Simulation summary

When Al2 Ga1 In1 O6 (R3) is calculated with WC, the hole mass (harmonic mean over directions) is 1.748 m_e.
When CsAg3S2 (C2/m) is calculated with PET-OMat-S (machine-learned potential), the volume is 25.1 Å³/atom. In experiments on it, the volume is 24.09 Å³/atom (diffraction).
We ran LDA on Bi1 Fe1 O3 (R3m) (remark: doubtful: it includes the strain energy of another functional's geometry) and found that its formation energy is -1.53 eV/atom.
When As1 B3 Ga3 N5 (Cm) (uniaxially strained by +1.6% along [100]) is calculated with PBEsol, the volume is 11.2 Å³/atom.
We ran PBE+D3(BJ) on Al1 As3 In2 (P3m1) (remark: without LO-TO splitting) and found that its highest zone-center phonon is 353 cm-1.
When Ge2 Si2 Ta1 V1 (Cm) is calculated with PET-OMAD-S (machine-learned potential), the bulk modulus is 159 GPa.
When Cd1 H8 Mg2 Sr1 (P$\bar{3}$m1) is calculated with PBE (remark: doubtful), the hole mass (harmonic mean over directions) is 1.659 m_e.
We ran PBEsol on La1 Nb1 O8 Ta1 Ti1 (P2) and found that its formation energy is -3.03 eV/atom.
When As4 Mo3 Nb1 (Pm) is calculated with PBEsol, the volume is 16.3 Å³/atom.
We ran r2SCAN on Hf2Ti2VN5 (C2/m) (+1% biaxial strain in the (001) plane) and found that its volume is 10.4 Å³/atom.
We ran optB86b-vdW on Sr2ZrTiO6 (I4/m) (remark: doubtful: it includes the strain energy of another functional's geometry) and found that its formation energy is -3.48 eV/atom.
When Ga3P2As (P3m1) is calculated with PET-OMAD-S (machine-learned potential), the lowest optical phonon at the zone centre (negative if imaginary) is 59.22 cm⁻¹.
When Al1 Au1 (Fd$\bar{3}$m) (keeping the LiAl lattice) is calculated with PBEsol, the lowest optical phonon at the zone centre (negative if imaginary) is 104.0 cm⁻¹.
When Co1 Ga3 (P4$_{2}$/mnm) is calculated with WC (remark: doubtful: it includes the strain energy of another functional's geometry), the formation energy is -0.26 eV/atom. In experiments on Co1 Ga3 (P42/mnm), the formation enthalpy is -118 kJ/mol (give or take 0.023, by high-temperature direct synthesis calorimetry).
When O4 Si1 Ti1 (Cmmm) (uniaxially strained by +1% along [001]) is calculated with LDA, the volume is 8.9 Å³/atom.
When Hf2 S8 Sn1 Zr1 (I$\bar{4}$2m) is calculated with SevenNet-0+D3(BJ) (machine-learned potential), the lowest optical phonon at the zone centre (negative if imaginary) is 34.50 cm⁻¹.